orthorhombic SrLa3Si4 [Amm2]
functional: r²SCAN
formation energy: -0.7 eV per atom

tetragonal TiBeSi [P4/nmm]
functional: r²SCAN
lowest plasma frequency of any direction: 3.19 eV
highest plasma frequency of any direction: 3.39 eV
root-mean-square Fermi velocity: 4.37 10⁵ m/s
resistivity times mean free path: 21.1 10⁻¹⁶ Ω m²
resistivity times mean free path, along the best axis: 20.7 10⁻¹⁶ Ω m²
resistivity times mean free path, along the worst axis: 21.3 10⁻¹⁶ Ω m²

KAlSi2O6 [P1]
functional: r²SCAN
volume: 15 Å³ per atom
lab value: KAlSi2O6 (I41/a): volume 14.43 Å³/atom (diffraction)

rhombohedral BaMg(CO3)2 [R-3]
functional: r²SCAN
volume: 12 Å³ per atom
lab value: BaMg(CO3)2 (R32): volume 12.21 Å³/atom (diffraction)

CaMgAl [Imma]
functional: PBEsol
volume: 24 Å³ per atom

orthorhombic RbZrSF3 [Pmma]
functional: HSE06
calculated band gap: 3.0 eV

trigonal RbSnVO4 [P3]
functional: r2SCAN+rVV10
net magnetic moment: 0.0 μB per atom

tetragonal HfIr2B2C [I4/mmm]
functional: r²SCAN
density: 13.84 g/cm³
energy above competing phases: 296 meV/atom
cohesive energy: 7.14 eV/atom
states at Fermi level: 0.18 per eV per atom

La2W3O12 [C2/c]
functional: r²SCAN
remark: without LO-TO splitting
highest zone-center phonon frequency: 960 cm⁻¹
lab value: highest zone-centre phonon 950 cm⁻¹ (alpha, modulated scheelite-type, powder, 300 K, Raman scattering)

cubic Ru3Sn7 [Im-3m]
functional: PBEsol, Reuss's bound at 300 K
Reuss bulk modulus at 300 K by PBEsol: 118.2 GPa
lab value: bulk modulus 118.1 GPa (powder, synchrotron X-ray diffraction in a diamond anvil cell below 8 GPa)

tetragonal Rb2PdBr4 [P4/mmm]
functional: r2SCAN+rVV10 with independent particles and HSE06's gap, at 589 nm
birefringence at 589 nm, if that lies below the direct gap: 0.297
refractive index at 589 nm, if that lies below the direct gap: 1.86

Sc2B2S [R-3m]
functional: r²SCAN
volume: 13 Å³ per atom

trigonal LiTaMoO6 [P31c]
functional: r²SCAN
density: 6.44 g/cm³
cohesive energy: 6.09 eV/atom

cubic YbGa3 [Pm-3m]
functional: PBEsol
PBEsol gap of the bands other than f, at the valence in the Hubbard-I limit: 0.0 eV

trigonal Lu2H2OI2 [P3m1]
functional: r2SCAN+D3
density: 7.80 g/cm³
energy above competing phases: 27 meV/atom

triclinic Tc5ZnGa3Si6 [P-1]
functional: r²SCAN
density: 7.77 g/cm³
cohesive energy: 5.12 eV/atom